| Formula | Space group | Case | lab value | Method | Remark | Result |
|---|---|---|---|---|---|---|
| InGaB4As6 | Cm | -2% strain applied along the [001] axis | - | DFT-HSE06 | - | computed E_g (direct) 1.020 eV; strain energy E_s 4.789 meV atom⁻¹; uniaxial normal stress (compression negative) -4.405 GPa |
| Cd2MgZn3S6 | Pm | - | - | DFT-HSE06 | - | computed E_g (direct) 2.800 eV |
| K2CeF6 | P-62m | - | - | DFT-PBEsol | - | computed E_g (direct) 2.400 eV |
| C2H8FN4O4P | Cc | at 4.5 GPa | - | PBEsol+D3(BJ) | - | computed E_g (direct) 4.873 eV |
| Hg2Cd4S3Se3 | P3m1 | at 3 GPa | - | DFT-r2SCAN | - | computed E_g (direct) 0.486 eV |
| C2H6Zn | P2_1/c | at 4 GPa | - | HSE06+D3 | - | computed E_g (direct) 5.647 eV |
| Fe3AlInSi3 | P-1 | biaxial ε_∥ = -1%, (001) plane | - | PBEsol0 | doubtful | computed E_g (direct) 1.554 eV |
| Ba4AsBr5 | Immm | - | - | SOGGA | - | computed E_g (direct) 1.486 eV |
| Tl2TaSCl5 | I4mm | - | - | rMS-RPBEl | - | computed E_g (direct) 2.653 eV |
| sodium octafluorotantalate (Na3TaF8) | C2/c | biaxial ε_∥ = -1%, (100) plane | - | DFT-HSE06 | - | computed E_g (direct) 7.181 eV |
| SnGeSi6 | I-4 | (100)-plane biaxial strain: +2.4%, cell clamped out of plane | - | DFT-HSE06 | - | computed E_g (direct) 1.131 eV; hole conductivity effective mass (directional harmonic mean) 0.180 m_e; strain energy E_s 15.01 meV atom⁻¹; direction-averaged in-plane stress σ_ip (positive for tension) 4.373 GPa |
| downeyite (selenium dioxide) | - | -1.2% strain applied along the [100] axis | - | GW (G0W0@r2SCAN) | - | computed E_g (direct) 5.625 eV; median photon energy hν for optical transitions 8.985 eV |
| Ba3In2P4 | C2/c | - | - | DFT-HSE06 | - | computed E_g (direct) 1.840 eV |
| ytterbium(II) iodide (YbI2) | Pnma | - | - | MGGAC | 4f levels left out | computed E_g (direct) 4.203 eV |
| cesium silver bismuth bromide (Cs2AgBiBr6) | Fm-3m | biaxial ε_∥ = +1.2%, (001) plane | Cs2AgBiBr6 (Fm-3m): smallest direct gap = 2.5 eV (film, optical absorption) | HSE06@PBE | - | computed E_g (direct) 3.217 eV |
| C14H4Br10 | P-1 | - | - | HSE06+D3 | - | computed E_g (direct) 3.869 eV |